| Compound | Symmetry | Case | Method | Remark | Result | measured |
|---|---|---|---|---|---|---|
| Gd3InO6 | R-3 | (21-31) surface | r2SCAN | - | γ_surf 1.25 J m-2 | - |
| holmium cobalt germanide HoCoGe3 | Cmmm | (131)-oriented surface, spin-unpolarized | r2SCAN | - | γ_surf 1.20 J m-2 | - |
| samarium silver telluride SmAg3Te3 | R-3 | - | r²SCAN+rVV10 | - | mass density 7.40 g/cm3; formation energy ΔEcp relative to the most competing phases 9 meV/atom | - |
| Mn-Pd-Bi compound MnPd12Bi3 | Im-3m | gap: HSE06, wavelength: 248, period: 100, width: 30, height: 150 | r²SCAN, with independent particles | - | thin-film refractive index (n) at λ = 248 nm 1.56; imaginary refractive index k of the film at 248 nm 2.04 | - |
| zinc beryllium oxide ZnBeO2 | Pna2_1 | temperature: 300, mass of: Be, mass: 65.4 | Boltzmann equation in r²SCAN, with Be's mass set to 65.4 | - | orientation-averaged phonon thermal conductivity at room temperature from the Boltzmann transport equation using r²SCAN and a modified mass for one element 25.41 W/mK; phonon thermal conductivity κph in the highest-κ direction at room temperature, from the Boltzmann equation with r2SCAN and a modified mass for one element 27.68 W/mK; lattice thermal conductivity along the least conductive direction at room temperature (BTE, r2SCAN, one element's atomic mass modified) 22.19 W/mK; κL,max/κL,min at room temperature (r²SCAN, BTE, mass of one element modified) 1.25; mean phonon thermal conductivity of the isotopically pure crystal at room temperature from the Boltzmann transport equation in r2SCAN, with the mass of one element altered 26.27 W/mK; r²SCAN BTE mode-averaged phonon linewidth normalized by frequency at room temperature with mass substitution on one element 1.20 % | - |
| Y4Co4Ga | C2/m | - | r²SCAN, for the best-conducting or the mean polarisation | - | lowest plasmon energy for the electric field along the most conductive direction or averaged over directions 13.59 eV | - |
| Sc4SiN3 | P6_3/mmc | - | r2SCAN | - | shear modulus 124 GPa; Young's modulus (Y) 298 GPa | - |
| CuAu-ordered InGaSb2 | - | - | HSE06, on the structure from HSEsol, of the electrons alone, at long wavelengths | - | n_HSE06 3.703; birefringence Δn calculated with HSE06 0.008 | - |
| SrGa4O7 | C2/c | - | Boltzmann equation in r²SCAN | - | wave-like tunneling fraction of the lattice thermal conductivity at room temperature from the Boltzmann transport equation with r2SCAN 8.78 %; ratio of κL in the most conductive direction to that in the least conductive at room temperature (Boltzmann transport, r²SCAN) 1.66; κ_lat along the lowest-conductivity axis (T = 300 K, BTE, r²SCAN) 3.85 W/mK; average phonon broadening relative to mode frequency at room temperature from the BTE with the r2SCAN functional 1.70 %; r2SCAN direction-averaged lattice thermal conductivity κL at room temperature 4.89 W/mK | - |
| CaCo2F6 | P-31m | - | r²SCAN+U | - | mass density 3.83 g/cm3; formation energy ΔEcp relative to the most competing phases 26 meV/atom | - |
| cadmium zinc telluride Cd2ZnTe3 | Cc | - | DD-RSH-CAM with spin-orbit coupling | - | calculated bandgap energy 1.89 eV | - |
| Sr-Pd-Zn compound SrPd2Zn2 | I4/mmm | - | r2SCAN | - | vF (rms) 7.11 10⁵ m/s; plasma energy along the a direction 5.21 eV; intraband plasma frequency for b-axis polarisation 5.21 eV; Drude plasma frequency for E ∥ c 3.03 eV | - |
| Al(IO3)3 | P6_3 | (11-21)-oriented surface | r2SCAN | - | γ_surf 0.65 J m-2 | - |
| titanium aluminum boride Ti2AlB2 | P-6m2 | - | r2SCAN | - | magnetization M 0.00 Bohr magnetons per atom | - |
| Ge4SeS3 | P-1 | - | phonons at Γ and the response to a field (r²SCAN+rVV10) | - | εs (AMSET input) 18.4; effective polar optical phonon energy 33 meV | - |
| lithium tantalum oxide LiTaO2 | P6_3/mmc | - | HSE06 | - | calculated bandgap energy 2.72 eV | - |
| Ag2GeS3 | P2_1/c | - | r2SCAN | - | bulk modulus B0 30 GPa | - |
| Tb10In3Bi3 | P-62m | - | r²SCAN+rVV10 | - | heat of formation -0.74 eV per atom | - |
| LaLuO3 | Pnma | - | HSE06 | - | calculated minimum direct band gap 6.36 eV; calculated band gap including spin-orbit coupling 6.33 eV; mass density 8.19 g/cm3; formation energy ΔEcp relative to the most competing phases 9 meV/atom | optical gap 5.6 eV (at an unstated temperature, on a single crystal) |
| hafnium zinc nitride Hf4ZnN2 | Cmcm | - | r2SCAN | - | shear modulus 119 GPa; Young's modulus (Y) 297 GPa | - |
| wurtz-stannite Cu2MnSiS4 | - | (010)-oriented surface | r2SCAN | - | γ_surf 0.26 J m-2 | - |
| Ti3Te2 | I4/mmm | - | r²SCAN+rVV10, for the best-conducting or the mean polarisation | above a zero of ε1 at 0.44 eV that is too damped to count | lowest plasmon energy for the electric field along the most conductive direction or averaged over directions 17.88 eV | - |
| L21 Co2FeAl | - | - | r2SCAN | - | maximum magnetic moment on an individual atom 2.93 μ_B; saturation magnetic polarisation Js 1.29 T; unsigned degree of spin polarisation at EF 64 % | saturation magnetisation 1.23 T (bulk); CoFe0.5Al0.5 (Pm-3m): ordered moment 2.68 μB (film, 10 nm, for Fe, 300 K, XMCD sum rules) |
| indium gallium sulfide InGaS3 | P6_1 | - | r²SCANh | - | calculated minimum direct band gap 3.27 eV; calculated band gap including spin-orbit coupling 3.25 eV; mass density 3.91 g/cm3; formation energy ΔEcp relative to the most competing phases -9 meV/atom | band gap 2.73 eV (imaging spectroscopic ellipsometry) |